{"formula": "Ti4MoAl3", "sg": "Cm", "case": "biaxial ε_∥ = -2%, (100) plane", "xc": "r2SCAN", "mean atomic volume [A^3/atom]": 16}
{"formula": "GaAlSb2", "sg": "Pm", "case": "-0.8% uniaxial strain along [010]", "xc": "CHGNet 0.3.0 (machine-learned potential)", "E(ε) − E(0) [meV/atom]": 0.110, "uniaxial stress (+ tensile, − compressive) [GPa]": -0.156}
{"formula": "tin", "sg": "Fd-3m", "case": "under 8 GPa pressure", "xc": "PBEsol", "bulk elastic modulus [GPa]": 79, "measured": "Sn (Fd-3m) at ambient pressure: bulk modulus = 42.5 GPa (semiconducting form)"}
{"formula": "TiMnO3-II", "xc": "PBEsol", "remark": "not the ground state", "formation energy per atom [eV/atom]": -2.4, "measured": "TiMnO3 (R-3): formation enthalpy = -1354 kJ/mol (298 K)"}
{"formula": "Ga3AlO6", "sg": "Cm", "case": "uniaxial strain ε = -1.5% along [001]", "xc": "GFN1-xTB (tight binding)", "mean atomic volume [A^3/atom]": 11}
{"formula": "HfZr2CN2", "sg": "I4mm", "xc": "PBE", "electronic DOS in a window of about ±0.2 eV centered on the Fermi energy [states/eV per atom]": 0.264}
{"formula": "scandium oxide", "sg": "R-3c", "xc": "PBE", "mean atomic volume [A^3/atom]": 12, "measured": "Sc2O3 (Ia-3): volume = 11.92 Å³/atom (diffraction)"}
{"formula": "BaCaTi2O6", "sg": "Fm-3m", "xc": "PBEsol", "frequency of the lowest Γ-point optical mode (negative values denote imaginary frequencies) [cm^-1]": -144.0}